Computed values

At the PET-OMat-S (machine-learned potential) level, NbTiN2 [P3m1, #156] (remark: without LO-TO splitting) shows a highest-frequency Γ mode without LO–TO splitting of 567 1/cm.
At the PBE+D3(BJ) level, NbPBr [P-6m2, #187] (remark: without LO-TO splitting) shows a highest-frequency Γ mode without LO–TO splitting of 303 1/cm.
According to DFT (PBE), ordered Na0.5Li0.5Sn2O3 [P-3m1, #164] has a volume of 16 Å^3/atom.
According to GFN1-xTB (tight binding), ordered Sn0.2Si0.8C [P3m1, #156] has a direction-averaged hole mass m_h (harmonic mean) of 1.133 m_0, a shear modulus (VRH average) of 121.8 GPa, a VRH-averaged elastic modulus E of 303.6 GPa, a C11 of 399.1 GPa and a C12 of 123.8 GPa.
According to DFT (PBE), LaSnScTiO6 [F-43m, #216] (at the lattice parameters of LaSnAlTiO6) has a CBM effective mass of 0.81 m_0.
At the DFT (PBE) level, LiCuIn2Se4 [I-4, #82] ((001) biaxial strain, ε = -3.6%) shows an ε_⊥ (normal to the (001) plane) of 4.149 %.
According to LAK, ordered ZnSe0.4Te0.6 [I-4m2, #119] has a volume of 27 Å^3/atom.
At the r2SCAN meta-GGA level, IrWO5 [Amm2, #38] ((001) biaxial strain, ε = +1.6%) shows a magnetic moment per atom of 0.0 Bohr magnetons per atom.
According to RPBE, ordered Ga1.5Al0.5O3 [R3, #146] (uniaxially strained by -0.75% along [0001]) has a computed energy gap of 3.6 eV. In experiments on Ga1.5Al0.5O3 (alloy, monoclinic beta, C2/m), the band gap is 5.15 eV (film, XPS energy loss onset).
According to mBJ, Li2CdSnS4 [Pmn21] (-1.5% biaxial strain in the (010) plane) has a CBM effective mass of 0.43 m_0.
At the r2SCAN meta-GGA level, NbMoS2Se2 [P3m1, #156] (remark: doubtful: it includes the strain energy of another functional's geometry) shows a heat of formation of -0.9 eV per atom.
At the DFT (PBE) level, PtNi3Ga4 [R3, #146] shows a cell parameter a of 6.723 Å, a unit-cell edge length c of 8.275 Å, a mass density of 9.997 g/cm³ and a mean nearest-neighbour distance of 2.449 Å.
At the r2SCAN meta-GGA level, β-BeO shows a CBM effective mass of 0.58 m_0.
At the DFT (PBEsol) level, a two-dimensional (2D) nanosheet of SnZn3S2Se2 shows a computed smallest direct gap of 1.232 eV.
At the r2SCAN meta-GGA level, W2PtSi3 [Cm, #8] shows a heat of formation of -0.1 eV per atom.
According to PET-OMat-S (machine-learned potential), SnZn2PSb [P4mm, #99] has a heat of formation of 0.1 eV per atom.
At the DFT (PBE) level, NbMoO5 [Amm2] (-1.5% biaxial strain in the (001) plane) (remark: doubtful) shows a largest single-site spin moment (m_max) of 0.201 μ_B.
According to rev-vdW-DF2, SnReSe4 [P-3m1] (at 1.5 GPa) has a magnetic moment per atom of 0.1 Bohr magnetons per atom.
According to PET-OMat-S (machine-learned potential), Cs2AuLuI6 [P4/mmm, #123] has a C44 of 0.51 GPa and a Poisson's ratio (Voigt–Reuss–Hill average) of 0.355.
According to DFT (PBEsol), InGaO3 [P63/mmc, #194] has a heat of formation of -1.8 eV per atom.
According to DFT-LDA, Ni6Ge2P [P-62m, #189] ((0001) biaxial strain, ε = +1%) has a volume of 11 Å^3/atom.
At the PET-OMat-S (machine-learned potential) level, HfMoN2 [P-6m2] shows a shear modulus (VRH average) of 73.29 GPa, a VRH-averaged elastic modulus E of 200.3 GPa, a Poisson's ratio (Voigt–Reuss–Hill average) of 0.366, a longitudinal wave speed c_L in a polycrystal of 5.910 km s⁻¹, an isotropic aggregate V_S of 2.714 km s⁻¹ and a Debye temperature from elastic constants of 391.1 K.
At the DFT (PBE) level, Ba3SrO4 [Pm-3m] (+0.75% shear strain between [110] and [001]) shows a computed smallest direct gap of 2.191 eV.
At the optB88-vdW level, AuInNCl [R3m] (remark: doubtful) shows a mean density of states in a window of roughly ±0.2 eV centred on E_F of 0.121 states/eV per atom.